First-principles data

1. Co1 Fe5 Rh2 (space group I4/mmm): r2SCAN atomic volume 12.5 Å³ per atom
2. C11H15BINO4 (space group P21): r2SCAN+rVV10 atomic volume 9.7 Å³ per atom
3. Ca1 Cu3 O4 (space group Pm-3n): r2SCAN atomic volume 10.7 Å³ per atom
4. RbAu2P (space group Cmcm): r2SCAN+rVV10 atomic volume 28.2 Å³ per atom
5. Co1 Sb2 Se4 (space group C2/m): r2SCAN+rVV10 atomic volume 25.1 Å³ per atom
6. AgSn3Se4 (space group I4/mmm): r2SCAN+rVV10 atomic volume 24.7 Å³ per atom
7. As1 K3 S11 Ta2 (space group Cc): r2SCAN atomic volume 25.5 Å³ per atom [experimental value: volume = 24.22 Å³/atom (100 K, diffraction)]
8. C14H12CuN2O8S2 (space group P-1): r2SCAN+rVV10 atomic volume 9.7 Å³ per atom [experimental value: volume = 10.02 Å³/atom (100 K, diffraction)]
9. Al1 Ca1 In1 La1 (space group F-43m): r2SCAN atomic volume 28.3 Å³ per atom
10. Dy1 Na1 O4 Si1 (space group Pnma): r2SCAN atomic volume 13.1 Å³ per atom
11. Al5 Ba2 Mg12 (space group R-3m): r2SCAN atomic volume 24.0 Å³ per atom
12. Ba1 Er1 Li1 S3 (space group Cmcm): r2SCAN atomic volume 23.3 Å³ per atom
13. Ag1 F5 Na4 (space group Immm): r2SCAN atomic volume 12.8 Å³ per atom
14. C4H8Cl3NO (space group Cc): r2SCAN+rVV10 atomic volume 11.9 Å³ per atom [experimental value: volume = 12.95 Å³/atom (185 K, diffraction)]
15. Fe3Pd12Zn (space group P4/mmm): r2SCAN atomic volume 14.4 Å³ per atom
16. As3 Ca3 Ni2 (space group Cmcm): r2SCAN atomic volume 19.7 Å³ per atom
17. Al1 Mn1 Rb2 Se4 (space group Fddd): r2SCAN+rVV10 atomic volume 30.4 Å³ per atom
18. Li1 O4 Rh1 Zr1 (space group Imma): r2SCAN atomic volume 11.7 Å³ per atom
19. Sb2 Sc1 V2 Zr1 (space group I4mm): r2SCAN atomic volume 20.0 Å³ per atom
20. Sr2Mg12Au7 (space group P-6): r2SCAN atomic volume 21.6 Å³ per atom
21. Li1 Mg2 S4 Y1 (space group P2/m): r2SCAN atomic volume 18.9 Å³ per atom
22. Y2FeNi2 (space group Immm): r2SCAN atomic volume 18.2 Å³ per atom
23. Al1 Mg2 Y3 (space group P-3m1): r2SCAN atomic volume 26.0 Å³ per atom
24. O5 Pu2 Te2 Ti2 (space group I4/mmm): r2SCAN+rVV10 atomic volume 17.8 Å³ per atom
25. Cr2 Te4 Zr1 (space group C2/m): r2SCAN+rVV10 atomic volume 26.3 Å³ per atom
26. SrY2Zn6 (space group P6/mmm): r2SCAN atomic volume 21.2 Å³ per atom
27. Na2HgIn3 (space group Pmm2): r2SCAN atomic volume 25.4 Å³ per atom
28. Sc3 Se2 Te1 (space group Immm): r2SCAN atomic volume 22.1 Å³ per atom
29. As1 Cs5 P4 Se12 (space group P42/m): r2SCAN+rVV10 atomic volume 32.8 Å³ per atom [experimental value: volume = 32.66 Å³/atom (100 K, diffraction)]
30. Sr5Br8Cl2 (space group P4/n): r2SCAN+rVV10 atomic volume 30.3 Å³ per atom
31. In1 La3 Sn6 (space group Cmmm): r2SCAN atomic volume 28.8 Å³ per atom
32. CrMn2GaN (space group P4/mmm): r2SCAN atomic volume 12.4 Å³ per atom